- BaZnGa (Pnma): DFT-r2SCAN mean density of states in a window of roughly ±0.4 eV centred on E_F 0.633 states/eV per atom
- Ni₄Cu₄Zn(001) slab (#139), film 5.3 angstroms in thickness: DFT-r2SCAN average nearest-neighbor distance ⟨d_NN⟩ 2.444 Å, slab thickness between the outermost nuclei 3.857 Å, shortest interatomic contact 2.411 Å
- LuF₃ (#221), S_{F}, substituted fraction x = 1/24: optB88-vdW (remark: doubtful: it includes the strain energy of another functional's geometry) ΔE_sub 5.32 eV
- LiAlTe2 (I-42d), (110) surface, 20.2 Å film: DFT-HSE06 EA 3.30 eV
- Cs₂TeI₄ (#139), Bi_{Te}, substituted fraction x = 1/4: DFT (LDA) net magnetic moment of the simulation cell (spin only) 0.999 Bohr magnetons, highest spin moment of any atom 0.379 Bohr magnetons
- Cr₄AgZnTe₅Se₃ (#8): PBEsol+DMFT max. long-lived d moment (PM state) 3.393 Bohr magnetons, largest unscreened (instantaneous) d-shell local moment 3.595 Bohr magnetons
- Pt₂Cu(001) slab (#62), film 8.1 angstroms in thickness: r²SCAN+SOC mean density of states in a window of roughly ±0.2 eV centred on E_F 0.938 states/eV per atom
- YSc₂Zn (#99), V_{Sc}⁰ (4-fold site), relative to the pure elements, supercell of 32 atoms: PET-OMAD-S (machine-learned potential) E_form 1.72 eV
- LiAg₅I₆ (#157): DFT-PBEsol bulk modulus K 28 GPa
- La2ZrO5 (Cmcm), Y substituting for La, 1 in 8: DFT-r2SCAN ΔE_sub -0.36 eV
- In₂Al₅P₅As₂ (#160), Pᵢ⁰, relative to the pure elements, supercell of 42 atoms: PET-OMat-S (machine-learned potential) E_form 2.49 eV
- Hf₃Pd₄ (#148), Mn_{Hf}, substituted fraction x = 1/12: DFT-PBEsol a 12.27 Å, c lattice constant 5.500 Å, average bond length at the dopant site (10 nearest neighbors) 2.797 Å, relative change in volume per atom -1.447 %
- In₃As₂Sb (#186), V_{As}⁰ (site 1 of 2), relative to the pure elements, supercell of 36 atoms: BEEF-vdW (remark: doubtful: it includes the strain energy of another functional's geometry) E_form 1.40 eV
- Ba₂Zn₆In (#164): DFT (LDA) volume per atom 20.8 A^3/atom
- TaMoIr₂ (#123), V_{Ta}⁰, relative to the pure elements, supercell of 32 atoms: PET-OMAD-S (machine-learned potential) E_form 4.13 eV
- RuAl2 (Fddd), Zn substituting for Ru, 1 in 8: DFT-r2SCAN theoretical gap between the highest occupied and lowest unoccupied levels 0.000 eV
- InAl2Sb3 (Imm2), (010) surface, 6.7 Å film: DFT-r2SCAN ionization potential (IP) 4.99 eV
- RuIr₃(111) slab (#221), film 4.4 angstroms in thickness: r²SCAN+SOC surface energy γ 2.54 J/m2
- ZrPd₃ (#139): SOGGA volume per atom 15.6 A^3/atom [experiment: ZrPd3 (P63/mmc): volume = 15.74 Å³/atom (diffraction)]
- Ir₅Rh₄(001) slab (#139), film 5.7 angstroms in thickness: DFT-HSE06 theoretical VBM–CBM gap 0.00 eV
- Cs₂CuAuCl₂Br₄(100) slab (#139), film 7.5 angstroms in thickness: DFT-PBEsol EA 4.94 eV
- Sc3Pd7 (C2/m): DFT-r2SCAN mean density of states in a window of roughly ±0.2 eV centred on E_F 0.319 states/eV per atom
- La2NiCuO6 (R-3), (11-20) surface, 10.9 Å film: DFT-r2SCAN electron work function 5.74 eV
- CdHg₄S₅ (#8): PET-MAD-S 1.6 (machine-learned potential) volume per atom 26.0 A^3/atom
- Mn₃Fe₈Si₅ (#221), V_{Si}⁰ (site 3 of 3), relative to the pure elements, supercell of 32 atoms: PET-OMat-S (machine-learned potential) E_form 3.13 eV
- HfTi₂C₃(110) slab (#139), film 13.3 angstroms in thickness: DFT-PBEsol electron work function 4.33 eV
- Ga₅Al₃P₅As₃ (#1), V_{Ga}⁰ (site 1 of 5), relative to the pure elements, supercell of 32 atoms: DFT-r2SCAN E_form 3.23 eV
- HfZrTiS₃Se₃ (#8): vdW-DF2 (remark: doubtful: it includes the strain energy of another functional's geometry) mixing enthalpy with respect to Cm HfZr₂S₃Se₃ and Cm HfTi₂S₃Se₃ 5.295 meV per atom
- SrMgCu₂Zn₂(112̄0) slab (#164), film 4.3 angstroms in thickness: TM electron work function 3.63 eV
- CuFeSe₂ (#111), Pt_{Cu} (6-fold site), substituted fraction x = 1/8: DFT-HSE06 (remark: doubtful: the k-mesh, or the interpolation on it, may be too coarse) theoretical width of the largest electronic gap close to E_F 0.939 eV, net magnetic moment of the simulation cell (spin only) 0.249 Bohr magnetons
- YAl₃O₆, (100) film, ~10 Å thick, indexed on the ordered crystal's axes, outermost Al replaced by In: DFT-PBEsol substituent–host nearest-neighbor distance in the film 1.927 Å
- Cu4O3 (I41/amd), P substituting for Cu (4-fold site), 1 in 16: r²SCAN+D3(BJ)-ATM (remark: doubtful: it includes the strain energy of another functional's geometry) ΔE_sub -0.77 eV